First-principles data

F<sub>8</sub>RhSr [P-1, No. 2] / r²SCAN / formation enthalpy: -2.21 eV per atom
B<sub>2</sub>GdW [Pnma, No. 62] / r²SCAN / G: 121 GPa / elastic modulus: 300 GPa
CaF<sub>6</sub>GeSn [Pmn2<sub>1</sub>, No. 31] / GGA-PBE / mass per unit volume: 2.95 g/cm³ / decomposition energy (negative if stable): 11 meV/atom / energy of cohesion: 4.51 eV per atom
K2NiXeO6 [Fm-3m] / r2SCAN+U / calculated minimum direct band gap: 0.57 eV
PS<sub>2</sub>SeSn [Pc, No. 7] / HSE06 / calculated minimum direct band gap: 2.49 eV
Ba<sub>2</sub>NO<sub>3</sub>V [Pnma, No. 62] / DD-r2SCANH with spin-orbit coupling / minimum direct energy gap less the fundamental gap with the dielectric-dependent hybrid DD-r²SCANH: 0.15 eV
BaF<sub>8</sub>Xe [I-4, No. 82] / G0W0 with spin-orbit coupling / calculated band gap: 6.46 eV
ThIr3Si2 [P6/mmm] / r²SCAN / volume per atom: 16.6 Å³/atom
Al<sub>2</sub>BeO<sub>6</sub>Ti [P-1, No. 2] / HSE06 / calculated band gap: 4.77 eV
BaCuMn<sub>3</sub>P<sub>3</sub> [Cmmm, No. 65] / r²SCAN / calculated minimum direct band gap: 0.48 eV
As4O4F12 [P-1] / r2SCAN+D4 / total magnetic moment per atom: 0.00 μB per atom
Al<sub>2</sub>Te<sub>4</sub>Zn [I-42m, No. 121] / HSE06 / calculated band gap: 1.84 eV
AuI<sub>4</sub>O<sub>12</sub>Rb [C2, No. 5] / r2SCAN+rVV10 / formation enthalpy: -0.51 eV per atom
Cs4Fe3F13 [P2/m] / r2SCAN+U / formation enthalpy: -2.86 eV per atom
CoO [P6<sub>3</sub>/mmc, No. 194] / r2SCAN+U / transport spin polarization for the optimal current direction: 0.0 % / largest altermagnetic splitting between spin-up and spin-down bands: 0.00 eV / average altermagnetic spin splitting: 0.000 eV
AgIrO<sub>3</sub> [Fd-3m, No. 227] / r²SCAN / total magnetic moment per atom: 0.00 μB per atom
AgBa<sub>2</sub>O<sub>6</sub>Ta [Fm-3m, No. 225] / GGA-PBE / total magnetic moment per atom: 0.00 μB per atom
B<sub>2</sub>Mg<sub>3</sub>N<sub>4</sub> [Ibam, No. 72] / r²SCAN / formation enthalpy: -1.08 eV per atom
Ba<sub>2</sub>BiLaO<sub>6</sub> [R-3, No. 148] / r2SCANh / calculated band gap: 3.65 eV; vs experiment: Ba2BiLaO6 (C2/m): band gap = 1.6 eV (optical absorption)
Li<sub>2</sub>LuO<sub>4</sub>Sc [P2/c, No. 13] / PBE0 / PBE0 band gap: 6.78 eV
H<sub>2</sub>PdRb<sub>2</sub> [I4/mmm, No. 139] / r²SCAN / volume per atom: 23.7 Å³/atom
ClLuO [R-3m, No. 166] / HSE06+D3 / formation enthalpy: -3.32 eV per atom; vs experiment: formation enthalpy = -976.9 kJ/mol (powder, average of published experimental values)
I<sub>6</sub>ThZr<sub>2</sub> [P6<sub>3</sub>/mcm, No. 193] / r2SCAN+rVV10 / total magnetic moment per atom: 0.00 μB per atom
Cl<sub>3</sub>K [C2/m, No. 12] / HSE06 / calculated minimum direct band gap: 3.48 eV